formula, symmetry, case, functional, remark, result, experiment
YInHf2O7, Imma, -, DFT-r2SCAN, -, K0 178 GPa, -
Zr₆O₂N, P3̄1m, -, SevenNet-0 (machine-learned potential), -, GH 56.85 GPa; VRH Young's modulus 154.9 GPa; elastic stiffness constant C11 296.0 GPa; elastic stiffness constant C12 154.8 GPa; elastic stiffness constant C13 137.3 GPa; elastic stiffness constant C33 250.8 GPa, -
alpha-boron trioxide, -, -3% uniaxial strain along [0001], DFT-PBEsol, -, volume per atom 8.9 A^3/atom, unstrained B2O3 (P3121): volume 9.05 Å³/atom (diffraction)
In₃Al₂P₂N₂As, Pm, +3% uniaxial strain along [001], DFT-r2SCAN, -, volume per atom 19.8 A^3/atom, -
CrTiN2, Cm, -, DFT-r2SCAN, doubtful: it includes the strain energy of another functional's geometry, E_form -1.22 eV/atom, -
Sc₂TaNbO₈, Pnc2, -, DFT-PBEsol, -, effective mass of electrons 1.64 m_0, -
NbMo₂O₆, P4₂/mnm, -, DFT-r2SCAN, -, volume per atom 11.4 A^3/atom, -
Mg2Sc3MnS8, R-3m, at 3 GPa, DFT (LDA), -, electronic DOS in a window of about ±0.4 eV centered on the Fermi energy 0.234 states/eV per atom; spin polarisation near the Fermi level 18.46 %; maximum local spin moment 3.579 μ_B, -
TaMnCu₆, P4/mmm, -, DFT-r2SCAN, -, net magnetization 0.53 μ_B/atom, -
MgCd₂HgS₄, P3m1, on the lattice of MgCd2HgSe4, DFT-PBEsol, -, GH 19.13 GPa; VRH Young's modulus 47.51 GPa; elastic stiffness constant C11 58.36 GPa; elastic stiffness constant C12 20.09 GPa; elastic stiffness constant C13 14.20 GPa, -
MoPt₄, I4/m, +2.4% biaxial strain in the (001) plane, MN15-L, -, electronic DOS in a window of about ±0.2 eV centered on the Fermi energy 0.828 states/eV per atom, -
YNi2TaO6, R3, on the lattice of ScNi2TaO6, DFT-HSE06, -, computed band gap Eg 4.67 eV, -